Ti2Ru3RhAl2 intermetallic (P4/mmm) by PET-OMAD-S (machine-learned potential) (remark: without LO-TO splitting) => ω_max(Γ) 388 1/cm
GeSi5 (Pmma), -0.8% uniaxial strain along [010] by PBE => V/N 20.8 Å³ per atom
vanadium tantalum oxide (VTaO4) (R-3m) by PBE (remark: without LO-TO splitting) => ω_max(Γ) 661 1/cm
ZrTiGeSi3 (C2) by SevenNet-0 (machine-learned potential) => V/N 15.9 Å³ per atom
bct Sn (I4/mmm) by r²SCAN => V/N 27.3 Å³ per atom; vs observed: volume = 29.51 Å³/atom (diffraction)
lithium strontium tantalum sulfide (Li2SrTa2S7) (I4/mmm) by MACE-MPA-0 (machine-learned potential) (remark: doubtful: it relaxed to a cell whose proportions differ from the given one's by over 8%) => minimum optical phonon frequency ω_min at the Γ point (imaginary modes negative) -95.38 1/cm
Hf4ZrTa5Si6 (P3), +2.4% biaxial strain in the (0001) plane by PBEsol => unit-cell parameter a 7.859 Å, c lattice constant 5.268 Å, ρ_calc 11.07 g cm⁻³, average distance from each atom to its closest neighbor 2.679 Å, shortest Ta–X distance (X in the first shell) 2.628 Å, first-shell Ta bond distance (max.) 2.891 Å
double perovskite MgLa2TiO6, -0.8% uniaxial strain along [100] by PBEsol => E(ε) − E(0) 0.561 meV/atom, tension-positive uniaxial stress -1.721 GPa
NiSi3P4 (I-42m), +1.5% biaxial strain in the (110) plane, other dimensions held by PBEsol => E(ε) − E(0) 6.294 meV/atom, mean biaxial stress (tension positive) 3.826 GPa
SnGeBi4Se8, 2D sheet, -1.2% biaxial strain in its plane by SCAN (remark: doubtful) => CBM depth below vacuum 5.59 eV
SrPbZrTiO6 (Pmm2) by SCAN (remark: doubtful) => electron band mass 0.88 m₀
Fe4STe3 (Pmm2), +1% biaxial strain in the (100) plane by PBEsol (remark: doubtful) => density of electronic states g(E) within roughly 0.2 eV on either side of the Fermi level 0.750 states/eV per atom, spin polarisation of the electronic states near the Fermi level -16.51 %, largest local spin magnetic moment μ_spin 2.005 μ_B, E(ε) − E(0) 0.520 meV/atom, mean biaxial stress (tension positive) 0.484 GPa